Q: What does revTPSS give for InRe3Y2 (space group R-3m, #166)?
A: The net moment is 0.00 μB/atom.

Task: estimate the DFT-r2SCAN result for Ga4Zn2O7F (space group R3m, #160).
Answer: bulk modulus 168 GPa

Task: estimate the DFT-r2SCAN result for Hf2TaCo20B6 (space group Fm-3m).
Answer: largest atomic moment 1.47 μB, magnetisation 0.96 T, size of the spin polarisation at Fermi level 46 % and lead of parallel spins over the best other order 50 meV per magnetic atom

Experimentally, InSc3B (Pm-3m) has a volume of 18.96 Å³/atom (diffraction).
Q: What does DFT-r2SCAN give for perovskite-type InSc3B (no spin)?
A: The volume is 20.5 Å³/atom.

Q: What does anisotropic Eliashberg theory in r2SCAN give for Nb2TiB (space group Cmcm, #63) (spin-orbit: if heavy)?
A: The superconducting temperature by anisotropic Eliashberg theory in r2SCAN, with any correction for spin-orbit coupling is 11.3 K.

Task: estimate the DFT-r2SCAN result for Cu3TaPo4 (space group P-43m, #215).
Answer: shear modulus 20 GPa and Young's modulus 49 GPa

Task: estimate the DFT-r2SCAN result for HfGeAs (space group P4/nmm, #129).
Answer: volume 18.4 Å³/atom

Task: estimate the optB86b-vdW result for InTl2 (space group Immm, #71).
Answer: net moment 0.00 μB/atom

Q: What does a learned potential, harmonic, on a structure that the potential relaxed and DFT didn't give for GaCd2AsS2 (space group Cmc21, #36)?
A: The lowest optical phonon at Γ (negative if imaginary) by a learned potential is 37 cm⁻¹, the highest phonon at Γ without the LO shift by a learned potential is 341 cm⁻¹, the lowest phonon among the waves that double the cell (negative if imaginary) by a learned potential is 24 cm⁻¹, the most imaginary phonon (negative, or 0 if there is none) by a learned potential is 0 cm⁻¹, the top of the phonon spectrum by a learned potential is 346 cm⁻¹ and the mean phonon frequency by a learned potential is 182 cm⁻¹.

Task: estimate the Boltzmann equation in r2SCAN result for PtIrTaTiGe2 (space group Pmm2, #25) (temperature: 300).
Answer: mean lattice thermal conductivity in r2SCAN at 300 K 22.8 W/(m K), lattice thermal conductivity in its worst direction at 300 K by the Boltzmann equation in r2SCAN 20.08 W/(m K), ratio of the best direction's lattice thermal conductivity to the worst's at 300 K by the Boltzmann equation in r2SCAN 1.21, mean width of the phonons, as a share of their frequency, at 300 K by the Boltzmann equation in r2SCAN 0.30 % and share of the lattice thermal conductivity that is tunnelling between modes at 300 K by the Boltzmann equation in r2SCAN 0.26 %

Q: What does the bands' velocities (r2SCAN, with PBEsol's spin-orbit correction) give for TcW2Ti (space group Pmma, #51) (spin-orbit: if heavy)?
A: The plasma energy in r2SCAN, with any correction for spin-orbit coupling is 5.59 eV.

Q: What does DFT-r2SCAN give for the (100) face of ZnTiSb2 (space group I-42d, #122)?
A: The surface energy is 0.31 J/m2.

Q: What does perturbation theory (r2SCAN) give for ZrRuOsSi (space group P4/nmm) (temperature: 300, bands: hse06, carriers: holes, doping: 19)?
A: The electronic permittivity, as AMSET was given it is 25.8.

Task: estimate the Boltzmann equation in PET-MAD, on a structure that the potential relaxed and DFT didn't result for Cu3Mg2TaO6 (space group C2/m) (temperature: 300).
Answer: share of the lattice thermal conductivity that is tunnelling between modes at 300 K by the Boltzmann equation in a learned potential 5.39 %, share of the heat-carrying phonons' scattering that is by four-phonon collisions at 300 K by the Boltzmann equation in a learned potential 17.3 %, free path beyond which half of the heat is carried at 300 K by the Boltzmann equation in a learned potential 15.6 nm, lattice thermal conductivity along a at 300 K by the Boltzmann equation in a learned potential 4.63 W/(m K), lattice thermal conductivity along b at 300 K by the Boltzmann equation in a learned potential 3.60 W/(m K) and lattice thermal conductivity along c at 300 K by the Boltzmann equation in a learned potential 8.04 W/(m K)

Task: estimate the r2SCAN+rVV10 result for AgKSe2 (space group Imma, #74).
Answer: volume 25.4 Å³/atom

Q: What does DFT-r2SCAN give for Y3CaO2N2 (space group P3m1, #156)?
A: The energy of formation is -2.34 eV/atom.

Q: What does r2SCAN+U give for BaMn2VO8As (space group R3, #146)?
A: The density is 4.76 g/cm³ and the energy above competing phases is 0 meV/atom.

Task: estimate the DFT-r2SCAN result for La2Si2As2P3H (space group P21, #4).
Answer: volume 21.3 Å³/atom

Q: What does HSEsol give for Ba3Li2Te2F4 (space group I4/mmm, #139)?
A: The volume is 22.6 Å³/atom.

Measurements on ScNi2B2C (LuNi2B2C type, I4/mmm) find a superconducting temperature of 15 K.
Task: estimate the isotropic Eliashberg theory in r2SCAN result for scandium nickel borocarbide (space group Cmcm, #63).
Answer: superconducting temperature by isotropic Eliashberg theory 0.0 K

Task: estimate the DFT-r2SCAN result for CdCa3O4 (space group R-3m, #166).
Answer: shear modulus 69 GPa and Young's modulus 175 GPa

Q: What does DFT-r2SCAN give for GeSiSe4 (space group I-4)?
A: The energy of formation is -0.41 eV/atom.

Q: What does r2SCAN+U give for VHfO3 (space group Pna21, #33)?
A: The largest atomic moment is 2.15 μB, the magnetisation is 0.00 T and the lead of parallel spins over the best other order is -17 meV per magnetic atom.

Q: What does r2SCAN+U give for WIr2O6 (space group P-31m, #162)?
A: The bulk modulus is 280 GPa.

Task: estimate the Boltzmann equation in r2SCAN result for Be4SeO7 (space group F-43m, #216) (temperature: 450).
Answer: mean lattice thermal conductivity at 450 K by the Boltzmann equation in r2SCAN 27.47 W/(m K), lattice thermal conductivity in its worst direction at 450 K by the Boltzmann equation in r2SCAN 27.47 W/(m K), ratio of the best direction's lattice thermal conductivity to the worst's at 450 K by the Boltzmann equation in r2SCAN 1.00, mean width of the phonons, as a share of their frequency, at 450 K by the Boltzmann equation in r2SCAN 0.94 % and share of the lattice thermal conductivity that is tunnelling between modes at 450 K by the Boltzmann equation in r2SCAN 4.11 %

Q: What does DFT-r2SCAN give for PtIr2Ni2 (space group C2/m, #12) (wavelength: 633, thickness: 10)?
A: The mean absorption of a small sphere in water from 400 to 700 nm is 8.4 μm² per μm³, the mean absorption of a small sphere in water from 700 to 1350 nm is 1.7 μm² per μm³ and the mean ε2 of the transitions between bands from 800 to 2500 nm is 115.9.

Q: What does DFT-PBEsol give for osmium disilicide (space group C2/m, #12)?
A: The bulk modulus is 219 GPa.

Q: What does DFT-r2SCAN give for SnAgCu4 (space group F-43m, #216)?
A: The energy of formation is 0.05 eV/atom.

Task: estimate the DFT-HSE06 result for CdMg2Ag2Te4 (space group C2/m, #12).
Answer: theoretical band gap 0.88 eV

Q: What does rev-vdW-DF2 give for AlSi7P2 (space group P-3m1, #164)?
A: The net moment is 0.00 μB/atom.

Task: estimate the DFT-r2SCAN result for GaZnLiSi3AsSe (space group R-3m, #166).
Answer: theoretical band gap 0.63 eV

Q: What does r2SCAN+rVV10 give for the (211) face of AlTa5Sb2 (space group I4/mcm, #140)?
A: The surface energy is 2.10 J/m2.